First-principles data

In2Al5P2As5 [R3m] by LAK -> calculated bandgap 1.45 eV
LiFeF3 [Cmc21], +2.4% biaxial strain parallel to (001) by mBJ -> largest single-site spin moment (m_max) 3.762 μB
MoGe [P213] by MACE-MPA-0 (machine-learned potential) -> volume per atom 15.7 Å³/atom
W2Cu [Fm-3m] by DFT (PBEsol) -> formation enthalpy 1.12 eV/atom
Li4SiO4 [Cmcm] by r²SCAN+D3(BJ) -> hole effective mass m_h* harmonically averaged over directions 2.671 m_e
LiH2N [P-421m] by PBE+D3 (remark: doubtful: it includes the strain energy of another functional's geometry) -> formation enthalpy -0.62 eV/atom [expt.: LiH2N (I-4): formation enthalpy -179.5 kJ/mol, or -0.4651 eV/atom (powder, 298.15 K, National Bureau of Standards selected thermochemical value)]
1T-platinum diselenide, +1.5% biaxial strain parallel to (0001) by PBE+D3(BJ) -> lattice strain perpendicular to the (0001) planes -1.971 %
YTaO4 (yttrium tantalate) [P-4m2], at 4 GPa by GW (G0W0 from PBE) -> calculated bandgap 3.76 eV [expt.: YTaO4 (phase not stated) at ambient pressure: optical gap 5.0 eV (luminescence excitation spectrum)]
Sn2SbIn [Fm-3m] by DFT (PBE) -> volume per atom 28.1 Å³/atom
TiNbGe4 [F222], -4.5% biaxial strain parallel to (001) by DFT (PBE) -> distance from Nb to its farthest first-shell neighbor 2.788 Å, lattice strain perpendicular to the (001) planes 2.580 %
Mg4Sb2O9 [P-3c1] by PET-MAD-S 1.6 (machine-learned potential) (remark: without LO-TO splitting) -> highest optical phonon frequency at Γ 753 cm⁻¹
ScTaMgAs [Pmmn] by DFT (PBEsol) -> volume per atom 20.2 Å³/atom